At the HSE06 with spin-orbit coupling level, chalcopyrite CuInS2 (I-42d) shows a theoretical electronic band gap of 1.18 eV. In experiments on CuInS2 (I-42d), the band gap is 1.5 eV (tetragonal, direct).
At the PBEsol level, orthorhombic Nb2SiB2 (Pmmn) shows a theoretical density of 6.84 g/cc, an energy relative to competing phases of 37 meV/atom and a N(EF) of 0.21 per eV per atom.
According to r2SCAN, RaCu2GeSe2S2 (P3121) has a ΔHf of -0.86 eV atom⁻¹.
At the r2SCAN level, the orthorhombic TaSr2N3 (1 0 0) surface (Cmc21) shows a surface energy per unit area of 0.75 J/m2.
At the PBEsol level, Pd16S7 (I-43m) shows a total magnetic moment per atom of 0.00 μ_B/atom.
At the r2SCAN level, rhombohedral Ti2ZrSc2N5 (R-3m) shows a ΔHf of -2.03 eV atom⁻¹.
At the PBEsol level, tetragonal Ca2BaNTe (P4/mmm) shows an atomic volume of 26.1 Å³ per atom.
According to r2SCAN, Zr3InC (Pm-3m) has a total magnetic moment per atom of 0.00 μ_B/atom.
At the r2SCAN level, the monoclinic NiFeP6 (0 1 0) surface (C2/m) (non-spin-polarized) shows a surface energy per unit area of 1.30 J/m2.
At the r2SCAN level, tetragonal TaMgBiO6 (P-421m) shows a theoretical density of 7.79 g/cc, an energy relative to competing phases of 46 meV/atom and a cohesive energy of 5.46 eV atom⁻¹.
According to r2SCAN, a neutral N monovacancy in cubic Zn8Li7N8 (F-43m) has a total magnetic moment change ΔM upon vacancy formation of 0.00 μ_B.
According to r2SCAN, NdTaO4 (P21/c) has an atomic volume of 14.2 Å³ per atom. In the lab, NdTaO4 (C2/c) shows a volume of 13.12 Å³/atom (diffraction).
According to r2SCAN+rVV10, monoclinic TiDyO3Cl (C2/m) has a bulk modulus of 108 GPa.
At the r2SCAN level, the orthorhombic W5Sc2B7 (1 3 0) surface (Cmcm) shows an electron work function of 4.25 eV.
According to r2SCAN+U, triclinic Ti5Ca2O9 (P-1) has a theoretical density of 4.34 g/cc and an energy relative to competing phases of 24 meV/atom.
At the r2SCAN+rVV10 level, BaPb4Bi5Cu5O10Se5 (P4/n) shows an atomic volume of 18.3 Å³ per atom.
According to r2SCAN+U, rhombohedral Mo31AlO48 (R3) has a total magnetic moment per atom of 0.04 μ_B/atom.
According to r2SCAN, monoclinic CuNa4Cl5 (C2/m) has a theoretical density of 2.48 g/cc, an energy relative to competing phases of 26 meV/atom and a cohesive energy of 3.24 eV atom⁻¹.
According to r2SCAN, the rhombohedral CoTa (0001) surface (R-3m) has a r²SCAN ΔE_ads(F) of -1.98 eV.
According to r2SCAN, LuHf2TiRu2Ir2 (R-3m) has an atomic volume of 16.9 Å³ per atom.
According to r2SCAN+U, Nd2Cu(SO4)2(TeO3)2 (P-1) (remark: 4f levels left out) has a theoretical electronic band gap of 2.71 eV.
At the r2SCAN level, the (001) surface of TiGeTe (P4/nmm) (slab: large) shows a r²SCAN ΔE_ads(F) of 0.00 eV.
According to r2SCAN+rVV10, CsSc2Se4 (R-3m) has an atomic volume of 31.2 Å³ per atom.
According to HSE06, Cu2SiTeSe2 (Cc) has a theoretical electronic band gap of 1.61 eV.